DFT results

| Crystal | Symmetry | observed | Theory | Result |
|---|---|---|---|---|
| Sr2CuFeO6 | Fm-3m | - | r2SCAN+U | distance between the nearest iron and oxygen atoms 1.91 Å; distance between the nearest copper and oxygen atoms 1.93 Å; distance between the nearest strontium and oxygen atoms 2.71 Å |
| ScNbO₄ (scandium niobate) | Cmmm, orthorhombic | ScNbO4 (monoclinic wolframite-type, P2/c): band gap 4.8 eV (powder, UV-vis diffuse reflectance) | r²SCAN | calculated band gap E_g 2.58 eV |
| TiNi6Al | P4/mmm | - | r²SCAN | magnetic moment on the titanium atom -0.08 μ_B |
| Sc3I7Cl | Cm | - | r2SCAN+rVV10 | formation energy from the elements -1.51 eV atom⁻¹ |
| SnCoNb half-Heusler | - | - | r²SCAN | elastic constant C11 318 GPa; elastic constant C12 94.9 GPa; elastic constant C44 71.6 GPa |
| IrNiZrMg | F4̄3m, cubic | - | r²SCAN | density of electronic states at ε_F 0.59 per eV per atom |
| BiTaO₄ (bismuth tantalate) | C2/c, monoclinic | - | r2SCAN shifted to the HSE06 gap + spin-orbit coupling | n at 589 nm along the indicatrix axis 21° from the crystallographic c axis 2.06; refractive index at 589 nm for light polarized along b 2.46; index of refraction at 44° to the a-axis for a wavelength of 589 nm 2.47 |
| Pd₃MoZr₄ | P4/mmm, tetragonal | - | r²SCAN | hyperbolic bandwidth 0.00 eV; interband ε_2 averaged over 800–2500 nm 42 |